hexagonal potassium hexafluorozirconate (K₂ZrF₆) (P6̄2m) by PET-OMat-S (machine-learned potential) -> C44 17.04 GPa, Voigt-Reuss-Hill Poisson ratio ν_VRH 0.292, polycrystalline longitudinal sound velocity 4.731 km/s, isotropic aggregate VS 2.562 km/s, elastic-constant Debye temperature TD 349.0 K
Mn3Ni (I4/mmm) by MEAM (force field) -> C44 62.18 GPa, Voigt-Reuss-Hill Poisson ratio ν_VRH 0.353, polycrystalline longitudinal sound velocity 5.228 km/s, isotropic aggregate VS 2.494 km/s, elastic-constant Debye temperature TD 363.6 K
trigonal U₂SbN₂ (P3̄m1) by DFT-r2SCAN (remark: doubtful) -> C44 81.00 GPa, Voigt-Reuss-Hill Poisson ratio ν_VRH 0.257, polycrystalline longitudinal sound velocity 4.106 km/s, isotropic aggregate VS 2.349 km/s, elastic-constant Debye temperature TD 290.2 K
trigonal MgMnF₆ (P312) by DFT-PBEsol -> C44 53.10 GPa, maximum site-projected spin moment 2.679 Bohr magnetons, magnetocrystalline anisotropy energy (MAE, easy axis positive) -0.009 meV atom⁻¹, uniaxial magnetocrystalline anisotropy constant Ku (positive for easy axis) -0.131 MJ/m³, Voigt-Reuss-Hill Poisson ratio ν_VRH 0.246, polycrystalline longitudinal sound velocity 5.696 km/s
Sr6SnO8 (Fm-3m) by DFT-r2SCAN -> C44 51.48 GPa, Voigt-Reuss-Hill Poisson ratio ν_VRH 0.250, polycrystalline longitudinal sound velocity 5.835 km/s, isotropic aggregate VS 3.370 km/s, elastic-constant Debye temperature TD 429.4 K
tetragonal Cs₂NiH₅ (P4/mmm) by DFT-HSE06 -> C44 16.39 GPa, Γ-point frequency of the computational cell's topmost phonon branch 1802 cm^-1, Voigt-Reuss-Hill Poisson ratio ν_VRH 0.220, polycrystalline longitudinal sound velocity 3.258 km/s, isotropic aggregate VS 1.952 km/s, elastic-constant Debye temperature TD 240.1 K
AuCu3-type UPb₃ (Pm3̄m) by DFT-HSE06 (remark: not the ground state; doubtful: the cell isn't fully relaxed) -> C44 20.46 GPa, maximum site-projected spin moment 2.839 Bohr magnetons, Voigt-Reuss-Hill Poisson ratio ν_VRH 0.370; vs experimental value: ordered moment = 1.7 μB (polycrystal, for U, 4.2 K, powder neutron diffraction)
rhombohedral SbNi₂GaO₆ (R3) by MACE-MPA-0 (machine-learned potential) -> C44 75.39 GPa, Voigt-Reuss-Hill Poisson ratio ν_VRH 0.307, polycrystalline longitudinal sound velocity 6.845 km/s, isotropic aggregate VS 3.609 km/s, elastic-constant Debye temperature TD 545.6 K
SnGeO4 (I41/amd) by PET-OMat-S+D3(BJ) (machine-learned potential) -> C44 68.73 GPa, Voigt-Reuss-Hill Poisson ratio ν_VRH 0.326, polycrystalline longitudinal sound velocity 6.737 km/s, isotropic aggregate VS 3.426 km/s, elastic-constant Debye temperature TD 503.5 K
LaCoIn6 (P4/mmm) by PET-OMat-S (machine-learned potential) -> C44 26.01 GPa, Voigt-Reuss-Hill Poisson ratio ν_VRH 0.298, polycrystalline longitudinal sound velocity 3.666 km/s, isotropic aggregate VS 1.966 km/s, elastic-constant Debye temperature TD 224.1 K
rhombohedral Hf₄Mo (R3̄m) by PET-OMat-S (machine-learned potential) -> C44 34.87 GPa, Voigt-Reuss-Hill Poisson ratio ν_VRH 0.338, polycrystalline longitudinal sound velocity 3.586 km/s, isotropic aggregate VS 1.772 km/s, elastic-constant Debye temperature TD 215.7 K
cubic Mo₃Zn (Pm3̄n) by HISS (remark: doubtful: the k-mesh, or the interpolation on it, may be too coarse) -> C44 -75.74 GPa
tetragonal aluminum monoxide (AlO) (P4₁2₁2), in the GaO lattice by MACE-MPA-0+D3(BJ) (machine-learned potential) -> C44 49.38 GPa, Voigt-Reuss-Hill Poisson ratio ν_VRH 0.296, polycrystalline longitudinal sound velocity 7.755 km/s, isotropic aggregate VS 4.176 km/s, elastic-constant Debye temperature TD 550.5 K
Sc3TaSn2 (P-3m1) by PET-OMAD-S (machine-learned potential) -> C44 38.59 GPa, Voigt-Reuss-Hill Poisson ratio ν_VRH 0.294, polycrystalline longitudinal sound velocity 4.449 km/s, isotropic aggregate VS 2.402 km/s, elastic-constant Debye temperature TD 292.0 K
trigonal Mg₂Y₃Al (P3̄m1), in the Mg₂Y₃In lattice by PET-OMat-S (machine-learned potential) -> C44 24.01 GPa, Voigt-Reuss-Hill Poisson ratio ν_VRH 0.226, polycrystalline longitudinal sound velocity 4.729 km/s, isotropic aggregate VS 2.813 km/s, elastic-constant Debye temperature TD 309.1 K
trigonal CdHg₅S₂Te₄ (P3m1) by DFT-PBEsol -> C44 11.98 GPa, Voigt-Reuss-Hill Poisson ratio ν_VRH 0.360, polycrystalline longitudinal sound velocity 2.919 km/s, isotropic aggregate VS 1.365 km/s, elastic-constant Debye temperature TD 145.0 K
tetragonal Sc₅PtAu₄ (P4/mmm) by PET-OMat-S (machine-learned potential) -> C44 44.86 GPa, Voigt-Reuss-Hill Poisson ratio ν_VRH 0.382, polycrystalline longitudinal sound velocity 3.708 km/s, isotropic aggregate VS 1.623 km/s, elastic-constant Debye temperature TD 203.0 K
tetragonal La₂Ir₄GaSi₃ (P4̄m2) by SevenNet-0 (machine-learned potential) -> C44 34.47 GPa, Voigt-Reuss-Hill Poisson ratio ν_VRH 0.412, polycrystalline longitudinal sound velocity 4.124 km/s, isotropic aggregate VS 1.592 km/s, elastic-constant Debye temperature TD 204.4 K
tetragonal Ba₂CoKN (P4/mmm) by PET-OMat-S (machine-learned potential) -> C44 20.99 GPa, Voigt-Reuss-Hill Poisson ratio ν_VRH 0.217, polycrystalline longitudinal sound velocity 3.855 km/s, isotropic aggregate VS 2.316 km/s, elastic-constant Debye temperature TD 252.2 K
cubic TaTi₂ (Fd3̄m) by DFT-PBEsol -> C44 3.56 GPa, maximum site-projected spin moment 0.486 Bohr magnetons, Voigt-Reuss-Hill Poisson ratio ν_VRH 0.468
rosiaite-type nickel antimonate (P3̄1m) by DFT-r2SCAN -> C44 61.08 GPa, maximum site-projected spin moment 1.734 Bohr magnetons, Voigt-Reuss-Hill Poisson ratio ν_VRH 0.291, polycrystalline longitudinal sound velocity 6.211 km/s, isotropic aggregate VS 3.371 km/s, elastic-constant Debye temperature TD 498.1 K; vs experimental value: NiSb2O6 (P42/mnm): ordered moment = 1.6 μB (for Ni, 1.5 K, neutron powder diffraction)
cubic LiNbIrGa (F4̄3m) by vdW-DF-C09 -> C44 134.6 GPa, Voigt-Reuss-Hill Poisson ratio ν_VRH 0.293, polycrystalline longitudinal sound velocity 5.402 km/s, isotropic aggregate VS 2.923 km/s, elastic-constant Debye temperature TD 399.9 K
trigonal BaMgAg₂Nb₂O₈ (P3̄) by SevenNet-0 (machine-learned potential) -> C44 18.45 GPa, Voigt-Reuss-Hill Poisson ratio ν_VRH 0.414, polycrystalline longitudinal sound velocity 4.105 km/s, isotropic aggregate VS 1.571 km/s, elastic-constant Debye temperature TD 213.3 K
rhombohedral Ta₂Si₅C₇ (R3m) by PET-OMat-S (machine-learned potential) -> C44 59.23 GPa, Voigt-Reuss-Hill Poisson ratio ν_VRH 0.280, polycrystalline longitudinal sound velocity 7.403 km/s, isotropic aggregate VS 4.093 km/s, elastic-constant Debye temperature TD 600.2 K
tetragonal FeCo₅Li₂ (I4/mmm) by MACE-MPA-0 (machine-learned potential) -> C44 86.34 GPa, Voigt-Reuss-Hill Poisson ratio ν_VRH 0.306, polycrystalline longitudinal sound velocity 4.736 km/s, isotropic aggregate VS 2.503 km/s, elastic-constant Debye temperature TD 367.8 K
tetragonal LuPt₂Ni (P4/mmm) by PET-OMat-S (machine-learned potential) -> C44 93.23 GPa, Voigt-Reuss-Hill Poisson ratio ν_VRH 0.303, polycrystalline longitudinal sound velocity 4.037 km/s, isotropic aggregate VS 2.146 km/s, elastic-constant Debye temperature TD 283.7 K
tetragonal NaBa₂PtO₆ (P4/mmm) by SevenNet-0 (machine-learned potential) -> C44 24.62 GPa, Voigt-Reuss-Hill Poisson ratio ν_VRH 0.349, polycrystalline longitudinal sound velocity 4.533 km/s, isotropic aggregate VS 2.185 km/s, elastic-constant Debye temperature TD 297.9 K
tetragonal Mn₂AlAu (P4/mmm) by PET-OMat-S (machine-learned potential) -> C44 83.08 GPa, Voigt-Reuss-Hill Poisson ratio ν_VRH 0.305, polycrystalline longitudinal sound velocity 4.677 km/s, isotropic aggregate VS 2.475 km/s, elastic-constant Debye temperature TD 336.9 K
trigonal Ge₅SnS₅Te (P3m1) by SevenNet-l3i5 (machine-learned potential) -> C44 4.21 GPa, Voigt-Reuss-Hill Poisson ratio ν_VRH 0.352, polycrystalline longitudinal sound velocity 2.147 km/s, isotropic aggregate VS 1.026 km/s, elastic-constant Debye temperature TD 115.5 K
tetragonal LuZrN₂ (P4/mmm) by PET-OMat-S (machine-learned potential) -> C44 139.9 GPa, Voigt-Reuss-Hill Poisson ratio ν_VRH 0.209, polycrystalline longitudinal sound velocity 6.489 km/s, isotropic aggregate VS 3.937 km/s, elastic-constant Debye temperature TD 556.0 K
Ag3Mn3VTe8 (R-3m) by PET-OMat-S (machine-learned potential) -> C44 12.79 GPa, Voigt-Reuss-Hill Poisson ratio ν_VRH 0.372, polycrystalline longitudinal sound velocity 3.046 km/s, isotropic aggregate VS 1.377 km/s, elastic-constant Debye temperature TD 156.9 K
cubic NaScRuH₆ (F4̄3m) by DFT-PBEsol -> C44 50.44 GPa, Voigt-Reuss-Hill Poisson ratio ν_VRH 0.226, polycrystalline longitudinal sound velocity 6.157 km/s, isotropic aggregate VS 3.663 km/s, elastic-constant Debye temperature TD 597.3 K